First-principles data

M06-HF gives dibismuth tetroxide (C2/c) a calculated lowest direct bandgap of 7.996 eV. In experiments on it, the optical gap is 2.0 eV (monoclinic, powder, UV-Vis diffuse reflectance).
HSEsol predicts that CuCoWNb (Pmm2) (at the lattice parameters of NbWIrCu) has a calculated band-gap energy of 0.00 eV.
r2SCAN meta-GGA predicts that ReLi2Cl6 (P-31m) (remark: not the ground state) has a largest on-site spin moment of 2.071 μ_B.
EV93 predicts that NiLuLiGe (F-43m) (at the lattice parameters of LiLuNiSi) has a net spin moment of 0.00 μB per atom.
rVV10 gives MnTaMoIr (P4/nmm) a density of electronic states g(E) within roughly 0.4 eV on either side of the Fermi level of 0.851 states/eV per atom, a spin polarization near the Fermi level of 48.14 %, a largest on-site spin moment of 2.914 μ_B, a magneto-crystalline anisotropy energy per atom (positive values indicate an easy axis) of 0.233 meV/atom, a K_MCA (> 0 for an easy axis) of 2.397 MJ/m³ and a μ_orb of the most magnetic element of 0.081 μ_B.
WC gives AgRaSF (P4/nmm) (under uniaxial strain of +3% in the [001] direction) a hole effective mass mh* harmonically averaged over directions of 0.671 m0.
LDA (VWN) predicts that zinc monoselenide (P-3m1) has a calculated lowest direct bandgap of 1.259 eV. Experimentally, ZnSe (F-43m) has a band gap of 2.69 eV (bulk, UV-Vis absorption).
HSEsol predicts that V2CrIr9 (P4/mmm) has a density of electronic states g(E) within roughly 0.4 eV on either side of the Fermi level of 0.469 states/eV per atom, a spin polarization near the Fermi level of 37.14 % and a largest on-site spin moment of 2.878 μ_B.
DFT-LDA predicts that ilmenite-type VCuO3 (R-3) (under uniaxial strain of +3% in the [0001] direction) has a calculated band-gap energy of 0.68 eV.
rev-vdW-DF2 predicts that Mo2VReS8 (Imm2) has an atomic volume of 17.5 Å3/atom.
DFT-LDA predicts that ordered InSe0.5S0.5 (R3m) has a conduction-band effective mass of 0.08 m0.
r2SCAN meta-GGA predicts that AlHfZr4N6 (C2/m) has a density of 7.045 g cm⁻³, a nearest-neighbor distance averaged over all atoms of 2.047 Å, a cell parameter a of 12.37 Å, a cell parameter along the b axis of 3.260 Å, a unit-cell parameter c of 8.049 Å and a cell angle beta (conventional cell) of 108.1 °.
DFT (PBEsol) predicts that Sn3Rh7 (C2/m) (at a pressure of 6 GPa) has an atomic volume of 14.9 Å3/atom.
PBEsol+SOC gives a two-dimensional (2D) nanosheet of GeSeTe (biaxial in-plane strain ε = -1%) a density of electronic states g(E) within roughly 0.2 eV on either side of the Fermi level of 0.691 states/eV per atom.
r2SCAN+D3(BJ) gives PtZr2HfTe8 (P2/m) a ΔHf of -0.83 eV atom⁻¹.
CHGNet 0.3.0 (machine-learned potential) gives AlZnV4C2 (P-6m2) (under uniaxial strain of +2% in the [1-100] direction) an elastic strain energy of 1.943 meV/atom and a σ_uniaxial (tensile > 0) of 2.404 GPa.
v2-sregTM predicts that Hf2NbS5Te (Cm) (-1.5% uniaxial strain along [100], other dimensions held) has a density of electronic states g(E) within roughly 0.2 eV on either side of the Fermi level of 0.377 states/eV per atom.
DFT (PBEsol) gives AuCu3S2 (R32) (under uniaxial strain of +3% in the [0001] direction) a hole effective mass mh* harmonically averaged over directions of 1.436 m0, an elastic strain energy of 2.928 meV/atom and a σ_uniaxial (tensile > 0) of 1.651 GPa.
PET-OMat-S (machine-learned potential) gives AgGe2As3 (Imm2) a ΔHf of 0.03 eV atom⁻¹.
DFT (PBEsol) predicts that Zn3Hg3Se5Te (P3m1) has a density of 6.871 g cm⁻³, a nearest-neighbor distance averaged over all atoms of 2.539 Å, a cell parameter a of 4.203 Å, a unit-cell parameter c of 20.86 Å and a ⟨d⟩ from the Hg site to its 4 NNs of 2.636 Å.
r2SCAN0 predicts that Cs2TlCl5 (I4mm) (+1.5% uniaxial strain along [110]) has a calculated band-gap energy of 4.49 eV.
r2SCAN meta-GGA gives rhenium triboride (R-3m) (biaxially strained by -1.5% in the (0001) plane) an atomic volume of 8.9 Å3/atom.
PET-OMat-S (machine-learned potential) predicts that YbRbSe2 (P63/mmc) (at the lattice parameters of KYbSe2) has a second-order elastic constant C44 of 29.88 GPa, a Poisson's ratio from the Hill-averaged bulk and shear moduli of 0.259, a polycrystalline longitudinal elastic wave velocity vl of 3.683 km/s, a transverse sound velocity vt of the polycrystalline aggregate of 2.100 km/s and a ΘD (elastic) of 227.1 K.
DFT (PBEsol) predicts that Pt3Ta4 (P6/mmm) has a density of electronic states g(E) within roughly 0.2 eV on either side of the Fermi level of 0.583 states/eV per atom.
DD-r2SCANH+SOC gives silver thioaluminate (R-3m) a calculated lowest direct bandgap of 3.588 eV. In the lab, AgAlS2 (I-42d) shows a band gap of 3.13 eV (single crystal, room-temperature gap).
CHGNet 0.3.0 (machine-learned potential) predicts that Co8Fe2WNb (P-4m2) (biaxially strained by +2.25% in the (100) plane) has an atomic volume of 12.2 Å3/atom.
BLYP predicts that Hg2ZnPb3Te6 (Cmmm) (remark: doubtful: it includes the strain energy of another functional's geometry) has a ΔHf of -0.13 eV atom⁻¹.
DFT (PBEsol) gives HgBi2 (P-3m1) a density of electronic states g(E) within roughly 0.2 eV on either side of the Fermi level of 0.360 states/eV per atom and a mean Fermi velocity ⟨vF⟩ of 7.516 10⁵ m/s.
DFT-LDA gives SnNd2LaO (P4/mmm) (biaxially strained by +2% in the (001) plane) a spin polarization near the Fermi level of 89.92 % and a largest on-site spin moment of 3.413 μ_B.
HSE06 hybrid DFT predicts that Al2Rh3Ru3 (Pmmm) has a density of electronic states g(E) within roughly 0.2 eV on either side of the Fermi level of 0.786 states/eV per atom.
LDA (VWN) predicts that IrTi2 (I4/mcm) has a density of electronic states g(E) within roughly 0.2 eV on either side of the Fermi level of 1.319 states/eV per atom.
TPSSh predicts that Sn2SiGe3Se12 (P1) has a calculated lowest direct bandgap of 1.990 eV.